bismuth(III) telluride (space group P-3m1) by r2SCAN+rVV10 → bulk modulus B 28 GPa; vs observed: Bi2Te3 (alpha, rhombohedral tetradymite, R-3m): bulk modulus 32.5 GPa
chalcopyrite copper indium telluride by r2SCAN+rVV10 → volume 29.9 A^3/atom; vs observed: volume 29.33 Å³/atom (diffraction)
beryllia (space group Pm-3n) by r²SCAN → calculated minimum direct band gap 5.80 eV; vs observed: BeO (P63mc): band gap 10.6 eV
NaLa$_2$SbO$_6$ (space group P2$_1$/c) by r²SCAN → heat of formation -2.82 eV/atom
Bi$_2$SF$_4$ (space group Cmc2$_1$) by r2SCAN+rVV10 → elastic shear modulus 28 GPa, elastic modulus 72 GPa
aluminium phosphide (space group Pm-3n) by a fit to the RPA's screening (on r2SCAN's bands) → inverse screening length 1.12 Å⁻¹
melilite-type Ca$_2$ZnSi$_2$O$_7$ by r²SCAN → calculated density 3.42 g/cm^3, cohesive energy E$_c$ 5.90 eV/atom; vs observed: density 3.4 g/cm³ (hardystonite, natural mineral, from specific gravity)
MoCd$_8$As$_{15}$ (space group P1), (001) surface plane by r2SCAN+rVV10 (remark: perhaps lowered by a distortion) → surface energy 0.64 J m-2
diindium triselenide (space group Cc) by HSE06 → calculated band gap 1.48 eV; vs observed: In2Se3 (alpha (3R), rhombohedral layered, R3m): band gap 1.25 eV (300 K, scanning tunnelling spectroscopy)
LiNb$_{12}$C$_9$S$_6$ (space group P-31m) by r²SCAN → elastic shear modulus 71 GPa, elastic modulus 174 GPa
beryllium fluoride (space group R-3m) by r2SCAN+rVV10 → total magnetic moment per atom 0.00 μB/atom
lithium gallium sulfide (space group I-42d) by G0W0 with spin-orbit coupling → calculated band gap 4.87 eV; vs observed: LiGaS2 (Pna21): band gap 4.15 eV
Cs$_2$Rb$_2$NaSnWO$_3$F$_9$ (space group R3m), (0001) surface plane by r²SCAN → surface energy 0.26 J m-2
CoW$_{31}$N$_{48}$ (space group Cm) by r²SCAN → volume 10.8 A^3/atom
Ta$_2$Os (space group I4/mmm), (112) surface plane by r²SCAN → WF 3.63 eV
ThPd$_3$ (space group R-3m) by r²SCAN → elastic shear modulus 50 GPa, elastic modulus 135 GPa
TaW$_2$Pt (space group P4/nmm) by r²SCAN → volume 16.3 A^3/atom
Y$_{10}$Ga$_2$TeS$_7$ (space group Pm), (010) surface plane by PBEsol → surface energy 0.69 J m-2
Na$_4$AlSe$_3$ (space group C2/m) by r2SCAN+rVV10 → calculated density 3.00 g/cm^3, formation energy ΔE$_{cp}$ relative to the most competing phases 38 meV per atom, cohesive energy E$_c$ 3.23 eV/atom
TaNb$_3$N$_4$ (space group P-6) by r²SCAN → calculated density 9.37 g/cm^3, formation energy ΔE$_{cp}$ relative to the most competing phases -2 meV per atom, cohesive energy E$_c$ 7.15 eV/atom, D(E$_F$) 0.11 per eV per atom
strontium dicarbide-II (space group C2/c) by r2SCAN+rVV10 → calculated density 3.26 g/cm^3, formation energy ΔE$_{cp}$ relative to the most competing phases 28 meV per atom, cohesive energy E$_c$ 5.93 eV/atom; vs observed: SrC2 (tetragonal, I4/mmm): density 3.2 g/cm³
Rb$_2$BaSiO$_4$ (space group P2$_1$3) by r²SCAN → calculated density 4.62 g/cm^3, cohesive energy E$_c$ 5.09 eV/atom
SrSn2As2 (space group R-3m) by rev-vdW-DF2 → calculated density 5.61 g/cm^3, formation energy ΔE$_{cp}$ relative to the most competing phases -56 meV per atom, D(E$_F$) 0.03 per eV per atom
BaSn$_2$Te$_2$ (space group P-3m1) by r2SCAN+rVV10 → elastic shear modulus 10 GPa, elastic modulus 27 GPa
AlB2-type titanium diboride (space group P6/mmm) by revTPSS → volume 8.4 A^3/atom; vs observed: volume 8.55 Å³/atom (diffraction)
yttrium oxyborate (space group Pnma) by r²SCAN → bulk modulus B 143 GPa
La$_4$Bi$_2$MgO$_4$ (space group Cmce) by r²SCAN → total magnetic moment per atom 0.00 μB/atom
Ba2MgCrO6 (space group Fm-3m) by r2SCAN+U → heat of formation -2.57 eV/atom
ferroelectric orthorhombic hafnia, (111) surface plane by r²SCAN → surface energy 1.46 J m-2
ScInI$_6$ (space group R3) by HSE06 → calculated minimum direct band gap 2.54 eV, calculated band gap in the presence of spin-orbit coupling 2.12 eV
TlSmMo$_2$O$_8$ (space group Pbcn) by r2SCAN+rVV10 → volume 15.8 A^3/atom
Ca$_2$AgReO$_6$ (space group P2$_1$/c) by r²SCAN → heat of formation -2.21 eV/atom